Simulation summary

At the revTPSS level, ordered MgSe$_{0.5}$Te$_{0.5}$ (I$\bar{4}$2d) (under 6 GPa pressure) shows a mean atomic volume of 26.8 Å3/atom. At the DFT (r2SCAN) level, La2Al2SeS3 (Pm) shows a mean atomic volume of 22.4 Å3/atom. At the DFT-PBEsol level, Zr3O (P6322) shows a mean atomic volume of 17.4 Å3/atom. Measurements on Zr3O (R-3c) find a volume of 17.83 Å³/atom (diffraction). According to PET-OMat-S (machine-learned potential), ZnCdTe2 (P-4m2) (2 + 2 superlattice) has a mean atomic volume of 32.8 Å3/atom.